[vdW-DF-C09] rock-salt SSn (Fm-3m): ΔH_f = -0.68 eV per atom; vs experiment: SSn (Pnma): formation enthalpy = -100 kJ/mol, or -0.518 eV/atom (298 K)
[PBE] rhombohedral AlAsInSb (R3m): theoretical density = 4.729 g/cc, mean distance to the closest neighbouring atom = 2.646 Å, cell parameter a = 4.363 Å, c-axis lattice parameter = 21.63 Å, mean In-site bond distance (CN = 4) = 2.749 Å
[MACE-MPA-0 (machine-learned potential)] PtH (Fm-3m): V/N = 9.3 Å^3/atom
[SCAN] orthorhombic GeSi3Sn2 (Imm2), -0.8% [001] uniaxial strain: N(E) within ~0.2 eV of E_F = 0.046 states/eV per atom, strain energy per atom = 0.459 meV atom⁻¹, uniaxial stress (tension positive) = -0.723 GPa
[vdW-DF-cx] cubic FeIr3 (Pm-3m) (remark: not the ground state): N(E) within ~0.2 eV of E_F = 1.413 states/eV per atom, spin polarization P close to the Fermi level = 28.47 %, largest local magnetic moment (spin contribution) = 2.442 Bohr magnetons
[PBE] orthorhombic F2LaN2Ta (Cmc21), [001]–[010] shear strain: +2.25%: strain energy per atom = 0.942 meV atom⁻¹, shearing stress = 0.889 GPa
[PBEsol] MgZn3O4 (P3m1), +2% biaxial strain in the (0001) plane (remark: doubtful): average ε_∞ = 4.536
[revTPSS] trigonal Al2LaO6Y (P-3m1): ΔH_f = -3.18 eV per atom
[r2SCAN+D3(BJ)] trigonal PtSSe (P3m1), biaxial ε_∥ = +3%, (0001) plane: N(E) within ~0.2 eV of E_F = 0.121 states/eV per atom, strain energy per atom = 20.68 meV atom⁻¹, average in-plane stress (σ_xx + σ_yy)/2 (tensile > 0) = 5.628 GPa
[PET-MAD-S 1.6 (machine-learned potential)] Ge: V/N = 23.0 Å^3/atom; vs experiment: volume = 22.63 Å³/atom (298 K, diffraction)
[PBE+D3(BJ)] rhombohedral Ga2NP (R3m): V/N = 15.8 Å^3/atom
[r²SCAN] Li4MgCr3O8 (R-3m): largest local magnetic moment (spin contribution) = 2.640 Bohr magnetons
[PBEsol] orthorhombic AlN3ScY (Imm2), biaxial ε_∥ = -3%, (010) plane: V/N = 11.0 Å^3/atom
[PBE] Fe3O4 (Fd-3m), at 8 GPa: N(E) within ~0.4 eV of E_F = 0.438 states/eV per atom, spin polarization P close to the Fermi level = -75.21 %, largest local magnetic moment (spin contribution) = 3.461 Bohr magnetons; vs experiment: Fe3O4 (Fd-3m) at ambient pressure: ordered moment = 3.6 μB (single crystal, for Fe, 298 K, B (octahedral) site, possibly 1.2% Ti, room temperature uncertain)
[LDA] hexagonal BrNbP (P-6m2): lowest Γ-point phonon frequency excluding acoustic modes (imaginary reported as negative) = 32.71 1/cm
[PBE0@PBE] Br2Pb, 2D sheet: electron affinity (EA) = 3.70 eV
[PBEsol] Ba2AuSbTe4 (Pmmm): V/N = 35.0 Å^3/atom
[WC] L12 Ni3Fe (Pm-3m): magnetic moment per atom = 1.19 μB/atom; vs experiment: saturation moment per atom = 1.2 μB (Cu3Au type, 0 K, ordered state)
[PBE+D3(BJ)] BeGeS3 (R3m): V/N = 18.6 Å^3/atom
[PBE] Ta2O5 (Pmmn), +1.5% biaxial strain in the (100) plane, other dimensions held: mean distance to the closest neighbouring atom = 1.916 Å, shortest O–neighbor distance in the first coordination shell = 1.861 Å, longest O bond length in the first coordination shell = 2.261 Å
[PBEsol] tetragonal Ga2GeSnTi2 (P4mm), biaxial ε_∥ = -2.4%, (001) plane: strain along the (001) plane normal = 1.256 %
[LDA] InGa2P3 (Cm), +2.25% uniaxial strain along [100]: calculated smallest direct gap = 0.864 eV
[PBEsol] CsCdSb (P4/nmm): ΔH_f = -0.41 eV per atom
[PET-MAD-S 1.6 (machine-learned potential)] tetragonal ClF2La2Sb (P4mm) (remark: doubtful: the cell is unstable against strain in DFT): single-crystal elastic constant C44 = 11.06 GPa
[r2SCAN+rVV10] trigonal Ga5SbSe2Te7 (P3m1): V/N = 26.7 Å^3/atom
[r²SCAN] SbFeAl2O6 (R3): largest local magnetic moment (spin contribution) = 4.060 Bohr magnetons
[SevenNet-l3i5 (machine-learned potential)] hexagonal C2GaNb (P63mc): V/N = 13.2 Å^3/atom
[LDA] hexagonal Al2Ga2Ni7 (P-6m2), biaxial ε_∥ = -3%, (0001) plane: calculated energy band gap = 0.00 eV
[PBEsol] MoS6W2, 2D sheet, +4.8% uniaxial strain along the shortest lattice vector: electron affinity (EA) = 4.30 eV
[r²SCAN] cubic AlCoMnSn (F-43m): magnetic moment per atom = 1.19 μB/atom
[GFN1-xTB (tight binding)] orthorhombic AsGa3P2 (Imm2): V/N = 22.9 Å^3/atom
[LDA] tetragonal GeTeZr (P4/nmm): V/N = 20.8 Å^3/atom; vs experiment: volume = 21.42 Å³/atom (diffraction)